Task: estimate the r2SCAN+D4 result for Au substituting for Cd in CdP2 [Pna21] (1 in 8).
Answer: substitutional energy 1.03 eV

Task: estimate the r²SCAN result for RaMnSbF (100) [P4/nmm, no. 129] (film 4.5 angstroms in thickness) (remark: not the ground state; doubtful: it includes the strain energy of another functional's geometry).
Answer: specific surface energy 0.60 J/m^2

Task: estimate the HSE result for BaZn₂Sb₂ (010) [Pnma, no. 62] (film 6.7 angstroms in thickness).
Answer: computed E_g (direct) 1.154 eV

Q: What does r2SCAN+rVV10 give for Ru substituting for Rh in Rh2AgSn4 [R-3m] (1 in 8)?
A: The DOS near E_F (about ±0.4 eV) is 0.416 states/eV per atom.

Task: estimate the r²SCAN result for S_Te in PbGeTeO₆ [P312, no. 149] (substituted fraction x = 1/6).
Answer: computed max. energy gap near E_F 2.776 eV and computed HOMO-LUMO energy gap ΔE_HL 2.776 eV

Q: What does r2SCAN+SOC give for Hf₅Ga (010) [Cmmm, no. 65] (film 19.6 angstroms in thickness)?
A: The computed band gap E_g is 0.00 eV.

Q: What does HSE give for neutral Hᵢ in K2PtCl6-type rubidium hexachlorozirconate (36-site supercell)?
A: The computed max. energy gap near E_F is 4.176 eV, the net spin magnetisation per cell is 1 μ_B and the largest local magnetic moment (spin contribution) is 0.424 μ_B.

Task: estimate the HISS result for Ga₃Al₂P₄Sb (010) [Cm, no. 8] (film 3.9 angstroms in thickness).
Answer: computed E_g (direct) 2.904 eV

Q: What does r²SCAN give for neutral Ga_In in InGaSSe [Pmn2₁, no. 31] (32-site supercell, all Δμ = 0 relative to the elemental phases) (remark: doubtful: it includes the strain energy of another functional's geometry)?
A: The E_form is 0.09 eV.

Q: What does r2SCAN+rVV10 give for Bi substituting for Ta in wolframite-type GaTaO4 [P2/c] (1 in 8)?
A: The substitutional energy is 8.00 eV.

Task: estimate the PBEsol+SOC result for the (0001) surface of CrIr3 [P63/mmc] (4.3 Å film) (remark: doubtful: it includes the strain energy of another functional's geometry).
Answer: specific surface energy 2.83 J/m^2

Q: What does r²SCAN give for Ba₂ThCu₂Se₅ (010) [C2/m, no. 12] (film 8.4 angstroms in thickness)?
A: The ionization energy is 4.18 eV.

Q: What does HSE give for Y₆Bi₅Te (010) [C2/m, no. 12] (film 13.2 angstroms in thickness)?
A: The DOS near E_F (about ±0.2 eV) is 0.274 states/eV per atom.

Task: estimate the MACE-MPA-0 (machine-learned potential) result for Al₂SnTe [I4̄2d, no. 122].
Answer: bulk modulus K 45 GPa

Q: What does r²SCAN give for neutral Ti_Hf (site 3 of 3) in Hf₃TiVN₅ [R3m, no. 160] (40-site supercell)?
A: The average outward movement of the atoms coordinating the defect site is -0.027 Å.

Q: What does LAK give for rock-salt potassium chloride?
A: The V/N is 30.2 Å3/atom.
In the lab, it shows a volume of 31.15 Å³/atom (diffraction).